Computed values

CoNi$_4$Fe$_3$ (Cmm2, #35) was studied in r2SCAN (remark: doubtful: it includes the strain energy of another functional's geometry), where its formation enthalpy equals -0.04 eV atom⁻¹.

V4Co5Sb5 (I-4) (-1% biaxial strain in the (100) plane) was studied in PBEsol, where its mean atomic volume equals 16.3 Å^3/atom.

GeTe (germanium monotelluride) (Pmma, #51) was studied in r2SCAN+rVV10, where its formation enthalpy equals 0.02 eV atom⁻¹. Measurements on GeTe (R3m) find a formation enthalpy of -49.6 kJ/mol (at 298 K).

Within GFN1-xTB (tight binding), C7Si5 (Pm) (remark: without LO-TO splitting) is found to have a highest Γ-point phonon frequency of 1045 cm^-1.

AlCo$_2$Cu$_4$ (P1, #1) was studied in EAM (force field), where its min. optical phonon freq. at Γ (imag. as negative) equals 121.2 cm^-1.

Within rVV10, C7H7NO2S4 (P21/c) is found to have a m$_e$* of 3.43 m_e.

Within SevenNet-0+D3(BJ) (machine-learned potential), C$_6$H$_6$Ga$_2$F$_2$O$_4$ (P$\bar{1}$, #2) is found to have a mean atomic volume of 10.7 Å^3/atom.

Within PBEsol, Mg3IrO6 (R-3) (+1% biaxial strain in the (0001) plane) is found to have a spectral reflectance at 589 nm of 31.28 %, an index of refraction at 589 nm of 1.551, a 589 nm extinction coefficient of 1.587, an index of refraction at 193 nm of 1.912 and a 193 nm extinction coefficient of 1.314.

Within r2SCAN+SOC, W2Mo (Cmcm) is found to have a computed E$_g$ of 0.00 eV.

Within LDA+SOC, Kr (krypton) (Fm$\bar{3}$m, #225) (pressurized to 2 GPa) is found to have a directionally averaged hole effective mass (harmonic mean) of 1.300 m_e.

Within HSE06, Ge3Sn8C (P3m1) is found to have a computed E$_g$ of 0.00 eV.

BaVSbO$_6$ (P312, #149) was studied in WC, where its computed direct band gap equals 1.651 eV.

Within LDA, Nb$_3$Se$_2$ (I4/mmm, #139) (remark: doubtful: it includes the strain energy of another functional's geometry) is found to have a formation enthalpy of -0.63 eV atom⁻¹.

Within SCAN, W$_2$Mn$_3$Co (R$\bar{3}$m, #166) (remark: doubtful: it includes the strain energy of another functional's geometry) is found to have a formation enthalpy of 0.16 eV atom⁻¹.

Within r2SCAN, EuCuSF (P4/nmm, #129) (+2% strain applied along the [001] axis) is found to have a computed E$_g$ of 0.22 eV.

USb$_2$ (uranium diantimonide) (Pa$\bar{3}$, #205) was studied in HSE06, where its computed E$_g$ equals 0.00 eV. Measurements on USb2 (P4/nmm) find a band gap of 0 eV (a metal, no gap).

Within PBE+U, Mn2FeF9 (C2/c) is found to have a lattice parameter a of 7.622 angstrom, a b of 12.85 angstrom, a lattice constant c of 7.758 angstrom and a conventional unit-cell parameter β of 90.60 °.

Within PBEsol, HfOS (hafnium oxysulfide) (P2$_1$3, #198) (+1.5% strain applied along the [001] axis) is found to have a mean atomic volume of 15.1 Å^3/atom.

In3PAsSb (Pm) was studied in PET-MAD-S 1.6+D3(BJ) (machine-learned potential), where its bulk modulus B$_0$ equals 55 GPa.

Co4Pd3 (C2/m) (spins ferromagnetic) was studied in PBEsol, where its DOS within ~0.2 eV of E$_F$ equals 0.935 states/eV per atom, its near-E$_F$ spin polarization equals -70.01 % and its largest atomic spin magnetic moment equals 1.804 Bohr magnetons.

MgPbSSe (R3m, #160) was studied in PET-OMat-S (machine-learned potential), where its bulk modulus B$_0$ equals 56 GPa.

Ca$_8$Te$_3$SeCl$_8$ (C2/m, #12) was studied in SevenNet-0 (machine-learned potential), where its mean atomic volume equals 28.7 Å^3/atom.

Within PBEsol, TaVSi6C8 (Pm) (-3% uniaxial strain along [100]) is found to have a mean atomic volume of 10.8 Å^3/atom.

Within HSE06, MgCdSe$_2$ (Amm2, #38) is found to have a crystal density of 4.195 g/cm3, a ⟨d$_{NN}$⟩ of 2.596 angstrom, a lattice parameter a of 4.433 angstrom, a b of 8.919 angstrom, a lattice constant c of 11.80 angstrom and an average nearest-neighbor distance at the 4-coordinate Se site of 2.641 angstrom.

Within rMS-RPBEl, HfZrNb$_2$Ga$_2$ (P4/nmm, #129) is found to have a DOS within ~0.4 eV of E$_F$ of 0.758 states/eV per atom.

SnHg$_5$S$_3$TeSe$_2$ (Cm, #8) was studied in LAK, where its DOS within ~0.4 eV of E$_F$ equals 0.192 states/eV per atom.

Within r2SCAN+D3(BJ), C$_{22}$H$_{14}$ (pentacene) (P$\bar{1}$, #2) (pressurized to 1 GPa) (remark: doubtful: the cell isn't fully relaxed) is found to have a mean atomic volume of 8.5 Å^3/atom. Experiment gives C22H14 (P-1) at ambient pressure a volume of 9.68 Å³/atom (293 K, diffraction).

Within r2SCAN, BaPdSi (P2$_1$3, #198) is found to have a computed E$_g$ of 0.00 eV.

Within DD-RSH-CAM, CuAl$_3$As$_2$Se$_2$ (P$\bar{4}$m2, #115) is found to have a computed direct band gap of 2.325 eV.

Within EAM (force field), Fe$_9$Mo$_3$Co$_2$ (Amm2, #38) is found to have a mean atomic volume of 12.3 Å^3/atom.

Within PET-OMat-S (machine-learned potential), Hg$_3$Be$_2$S$_5$ (R3m, #160) (-3% strain applied along the [0001] axis) is found to have a strain energy of 6.667 meV atom⁻¹ and a σ (uniaxial, tension positive) of -3.162 GPa.

Within HSE06, anti-CdI2-type Ti2O (P-3m1) is found to have a DOS within ~0.2 eV of E$_F$ of 0.219 states/eV per atom and an average electron speed at the Fermi level of 6.056 10⁵ m/s.